Simulation summary

We ran HLE16 on Li9NO3 (Pm-3m) and found that its relative permittivity ε_r (electronic contribution, averaged over directions) is 2.943, its photon energy at which the absorption coefficient reaches 10 μm⁻¹ is 5.145 eV, its reflectivity R(λ = 589 nm) is 6.727 %, its n at 589 nm is 1.700, its Im(ñ) at 589 nm is 0.000 and its n at 193 nm is 1.960.
We ran r2SCAN on HfPd₃ (#221) and found that its volume is 16 Å^3/atom. Experimentally, HfPd3 (P63/mmc) has a volume of 15.57 Å³/atom (diffraction).
We ran AK13 on S (P21/c) (at 8 GPa) and found that its theoretical minimum vertical band gap is 2.459 eV.
When Zn₂SrF₆ (#12) is calculated with HSE03, the theoretical band gap E_g is 6.5 eV.